Computed values

Q: What does r²SCANh give for Yb2CdS4 [Fd-3m]?
A: The volume per atom is 24.4 Å³ per atom.
When it is measured, the volume is 24.24 Å³/atom (diffraction).

Task: estimate the DFT (LDA) result for α-boron suboxide.
Answer: unit-cell edge length a 5.325 Å and c 12.147 Å
Experimentally, B6O (R-3m) has a = 5.385, c = 12.32 Å (rhombohedral, alpha-boron related, hexagonal setting, powder X-ray diffraction).

Q: What does BEEF-vdW, with its ensemble's spread give for hexagonal lanthanum bromide [P63/m]?
A: The formation energy from the elements is -2.05 eV per atom.
When it is measured, the formation enthalpy is -208 kcal/mol (298 K).

Task: estimate the BLYP result for nickel phosphorus trisulfide [C2/m] (remark: it relaxed far from the starting structure).
Answer: spin moment per Ni atom 1.21 μB
In the lab, NiPS3 (C2/m) shows an ordered moment of 1.05 μB (monoclinic layered honeycomb, for Ni, quoted from earlier experiment).